DFT results

Q: What does PBE give for triclinic Al₃SrLiN₄ (No. 2)?
A: The cell volume per atom is 12 Å³/atom.

When Cs2TeBr6 (Fm-3m) is measured, the volume is 35.71 Å³/atom (diffraction).
Q: What does vdW-DF3-opt2 give for vacancy-ordered double perovskite Cs₂TeBr₆?
A: The cell volume per atom is 35 Å³/atom.

In experiments on Pt5Se4 (P21/c), the volume is 18.35 Å³/atom (diffraction).
Q: What does LAK give for Pt5Se4 (P21/c)?
A: The cell volume per atom is 20 Å³/atom.

When AlLaO3 (R-3c) is measured, the volume is 11.05 Å³/atom (diffraction).
Task: estimate the r2SCAN result for rhombohedral AlLaO₃ (No. 167).
Answer: cell volume per atom 11 Å³/atom

In experiments on Ca (Fm-3m), the volume is 43.63 Å³/atom (299 K, diffraction).
Task: estimate the PBE0 result for fcc Ca (Fm-3m).
Answer: cell volume per atom 44 Å³/atom

As measured, Cr2FeS4 (Fd-3m) has a volume of 17.83 Å³/atom (diffraction).
Q: What does AM05 give for spinel Cr₂FeS₄?
A: The cell volume per atom is 16 Å³/atom.

In experiments on GeP (C2/m), the volume is 20.75 Å³/atom (90 K, diffraction).
Q: What does optB88-vdW give for monoclinic GeP?
A: The cell volume per atom is 22 Å³/atom.

Task: estimate the rVV10 result for Heusler GaMnRu₂ (No. 225).
Answer: cell volume per atom 14 Å³/atom

In the lab, Ba3GeS5 (Pnma) shows a volume of 27.49 Å³/atom (296 K, diffraction).
Q: What does r2SCAN+D3 give for Ba3GeS5 (Pnma)?
A: The cell volume per atom is 27 Å³/atom.

Measurements on Cd3As2 (I41/acd) find a volume of 25.36 Å³/atom (100 K, diffraction).
Q: What does LAK give for alpha-Cd₃As₂ (No. 142)?
A: The cell volume per atom is 28 Å³/atom.

When Sn3CdCs2Se8 (P212121) is measured, the volume is 33.44 Å³/atom (293 K, diffraction).
Q: What does r2SCAN give for orthorhombic Sn₃CdCs₂Se₈ (No. 19)?
A: The cell volume per atom is 35 Å³/atom.

In the lab, Mn3B4 (Immm) shows a volume of 8.24 Å³/atom (diffraction).
Q: What does RPBE give for orthorhombic Mn₃B₄ (No. 71)?
A: The cell volume per atom is 8 Å³/atom.

Measurements on EuKGeS4 (P21) find a volume of 25.33 Å³/atom (167 K, diffraction).
Q: What does PBE0 give for monoclinic EuKGeS₄ (No. 4)?
A: The cell volume per atom is 27 Å³/atom.

As measured, CdSiO3 (P21/c) has a volume of 12.62 Å³/atom (293 K, diffraction).
Task: estimate the BEEF-vdW result for CdSiO3 (P21/c).
Answer: cell volume per atom 13 Å³/atom

Measurements on MoCaO4 (I41/a) find a volume of 12.99 Å³/atom (298 K, diffraction).
Task: estimate the PBEsol, at 300 K with vibrations, on the crystal relaxed again in that result for scheelite-type MoCaO₄ (No. 88).
Answer: cell volume per atom 13 Å³/atom

Task: estimate the r2SCANh result for hexagonal AlNiY (No. 189).
Answer: cell volume per atom 18 Å³/atom

As measured, Cu3Ba2NaS5 (C2/m) has a volume of 21.12 Å³/atom (150 K, diffraction).
Task: estimate the r2SCAN result for monoclinic Cu₃Ba₂NaS₅ (No. 12).
Answer: cell volume per atom 21 Å³/atom

Task: estimate the RPBE result for C14 ZrAl2 (P63/mmc).
Answer: cell volume per atom 18 Å³/atom

In experiments on Ir2Nd (Fd-3m), the volume is 18.33 Å³/atom (diffraction).
Task: estimate the vdW-DF-cx result for cubic Ir₂Nd (No. 227).
Answer: cell volume per atom 18 Å³/atom

Experiment gives Os2La (Fd-3m) a volume of 19.29 Å³/atom (diffraction).
Task: estimate the PBEsol result for hexagonal Os₂La (No. 194).
Answer: cell volume per atom 19 Å³/atom

Experimentally, KCl (Fm-3m) has a volume of 31.08 Å³/atom (298 K, diffraction).
Task: estimate the rVV10 result for B1 KCl.
Answer: cell volume per atom 30 Å³/atom

Measurements on WFeO4 (P2/c) find a volume of 11.26 Å³/atom (diffraction).
Q: What does PBE+U give for ferberite (WFeO₄) (No. 13)?
A: The cell volume per atom is 12 Å³/atom.

In the lab, Ni2Ti4O (Fd-3m) shows a volume of 12.98 Å³/atom (diffraction).
Task: estimate the RPBE result for η-carbide-type Ni₂Ti₄O.
Answer: cell volume per atom 13 Å³/atom

In experiments on RuP4 (P-1), the volume is 15.44 Å³/atom (diffraction).
Task: estimate the AM05 result for triclinic RuP₄.
Answer: cell volume per atom 15 Å³/atom